{"formula": "Pt₃Ni₄Cu", "sg": "I4/mmm", "case": "at 15 GPa", "xc": "DFT (r2SCAN)", "remark": "doubtful", "total magnetic moment per atom [Bohr magnetons per atom]": 0.49}
{"formula": "In₂Ga₂P₂AsSb", "sg": "C2", "xc": "PET-OMat-S (machine-learned potential)", "formation energy [eV/atom]": -0.22}
{"formula": "YB₁₂", "sg": "Fm3̄m", "case": "on the lattice of UB12", "xc": "PBEsol+SOC", "electronic density of states near the Fermi level (within about 0.4 eV) [states/eV per atom]": 0.074}
{"formula": "CaIrO3-type MgSiO₃", "case": "+2.4% uniaxial strain along [100]", "xc": "hybrid DFT (HSE06)", "unit-cell edge length a [Å]": 2.744, "lattice parameter b [Å]": 9.070, "cell parameter along the c axis [Å]": 6.617, "ρ [g cm⁻³]": 4.049, "average nearest-neighbor distance ⟨dNN⟩ [Å]": 1.847, "minimum first-shell distance around Si [Å]": 1.777, "experiment": "unstrained MgSiO3 (high clinoenstatite (triclinic)): density = 3.075 g/cm³ (298 K)"}
{"formula": "BiInSe₂", "sg": "R3̄m", "xc": "DFT (PBEsol)", "atomic volume [Å³/atom]": 27.4}
{"formula": "C₆H₅NO₃", "sg": "P2₁/m", "xc": "rVV10", "hole eff. mass (directional harmonic avg.) [m_e]": 2.684}
{"formula": "FeSi-type RuSi", "sg": "P2₁3", "case": "-0.75% biaxial strain in the (111) plane", "xc": "hybrid DFT (HSE06)", "calculated band gap Eg [eV]": 0.74, "experiment": "unstrained RuSi (P213): band gap = 0.31 eV (activated resistivity)"}
{"formula": "KReF₆", "sg": "Fm3̄m", "case": "+3% uniaxial strain along [110]", "xc": "DFT (r2SCAN)", "remark": "doubtful: the average over energy may be far from the value at the Fermi level itself, and can even change the other way", "electronic density of states near the Fermi level (within about 0.2 eV) [states/eV per atom]": 1.023}
{"formula": "RuNi₃", "sg": "Pm3̄m", "xc": "WC", "formation energy [eV/atom]": 0.15}
{"formula": "V₆Ga₂C", "sg": "I4/mmm", "xc": "WC", "calculated band gap Eg [eV]": 0.00}
{"formula": "Cd₂ZnS₂Te", "sg": "P3m1", "xc": "Stillinger-Weber (force field)", "lowest ω_opt(Γ) (< 0 if imaginary) [1/cm]": 61.77}
{"formula": "Ag₃CoCu₆Al₂", "sg": "Cm", "xc": "DFT (PBEsol)", "calculated band gap Eg [eV]": 0.00}
{"formula": "bcc V", "case": "+0.75% uniaxial strain along [111]", "xc": "DFT (PBEsol)", "electronic density of states near the Fermi level (within about 0.2 eV) [states/eV per atom]": 1.745, "Fermi-surface average of vF [10⁵ m/s]": 4.054, "energy difference ΔE with respect to the unstrained lattice [meV/atom]": -0.019, "tension-positive uniaxial stress [GPa]": 0.276}
{"formula": "Li₈Cu", "sg": "C2/m", "xc": "PET-OMat-S (machine-learned potential)", "atomic volume [Å³/atom]": 17.9}
{"formula": "PdAuIn", "sg": "I4mm", "case": "-0.75% uniaxial strain along [001]", "xc": "DFT (PBEsol)", "electronic density of states near the Fermi level (within about 0.2 eV) [states/eV per atom]": 0.355, "Fermi-surface average of vF [10⁵ m/s]": 10.44, "energy difference ΔE with respect to the unstrained lattice [meV/atom]": 0.008, "tension-positive uniaxial stress [GPa]": -0.155}
{"formula": "LuGaB₂O₆", "sg": "R3̄", "xc": "DFT (LDA)", "hole eff. mass (directional harmonic avg.) [m_e]": 1.850}
{"formula": "MgCo2B2", "sg": "I4/mmm", "xc": "hybrid DFT (HSE06)", "formation energy [eV/atom]": -0.07}
{"formula": "IrSn4", "sg": "P3121", "xc": "DFT (PBEsol)", "remark": "without LO-TO splitting", "top zone-centre optical mode [1/cm]": 184}
{"formula": "Ba2Cu2Cr2TeS5", "sg": "Pm", "xc": "DFT (r2SCAN)", "bulk modulus B [GPa]": 58}
{"formula": "chalcopyrite AgGaS₂", "sg": "I4̄2d", "xc": "hybrid DFT (HSE06)", "formation energy [eV/atom]": -0.63, "experiment": "formation enthalpy = -302.8 kJ/mol (298 K, EMF)"}
{"formula": "SrCa3Po4", "sg": "Pm-3m", "xc": "TASK", "hole eff. mass (directional harmonic avg.) [m_e]": 0.335}
{"formula": "LaCuTiO₄", "sg": "P4/nmm", "case": "at 9 GPa", "xc": "hybrid DFT (HSE06)", "calculated minimum direct band gap [eV]": 3.441}
{"formula": "In₄AlN₄Sb", "sg": "R3m", "case": "+2% biaxial strain in the (0001) plane", "xc": "SOGGA", "calculated band gap Eg [eV]": 0.00}
{"formula": "Ba₂SrTi₃O₉", "sg": "Amm2", "case": "-3% biaxial strain in the (010) plane", "xc": "DFT (LDA)", "calculated minimum direct band gap [eV]": 2.124}
{"formula": "V₆W", "sg": "R3̄", "xc": "PET-OMAD-S (machine-learned potential)", "atomic volume [Å³/atom]": 13.4}
{"formula": "Mo₃Au₅", "sg": "Cmmm", "case": "at 6 GPa", "xc": "DFT (r2SCAN)", "electronic density of states near the Fermi level (within about 0.2 eV) [states/eV per atom]": 1.119}
{"formula": "CrPt₄", "sg": "P1̄", "xc": "DFT (PBEsol)", "total magnetic moment per atom [Bohr magnetons per atom]": 0.00}
{"formula": "Sc₄Co₂NiZn", "sg": "R3̄m", "case": "+3% uniaxial strain along [1-100]", "xc": "DFT (r2SCAN)", "⟨ε⊥⟩ [%]": -0.896}
{"formula": "Cs₄MoS₄", "sg": "P4̄3m", "case": "on the lattice of Rb4MoS4", "xc": "AM05", "maximum local spin moment [μ_B]": 1.358}
{"formula": "C4H5NO3", "sg": "P212121", "case": "at 4 GPa", "xc": "MS1", "remark": "doubtful", "conduction-band effective mass [m_e]": 5.61}
{"formula": "CoTaMo₄", "sg": "Cmmm", "xc": "PET-OMat-S (machine-learned potential)", "formation energy [eV/atom]": 0.10}
{"formula": "Mn₃Pb", "sg": "Pm3̄m", "xc": "PET-OMat-S (machine-learned potential)", "remark": "not the ground state", "bulk modulus B [GPa]": 37}